How well do first-principles methods describe quadruple perovskite NaCu3Ru4O12?

Volume: calculated: DFT-PBE 10.23 Å³/atom; DFT (r2SCAN) 10.05 Å³/atom; r2SCAN+U 10.11 Å³/atom | expt.: 10.16 Å³/atom (diffraction)
Debye temperature: calculated: DFT (r2SCAN) 610 K | expt.: 529 K (polycrystal, calorimetric, T³ term of the heat capacity)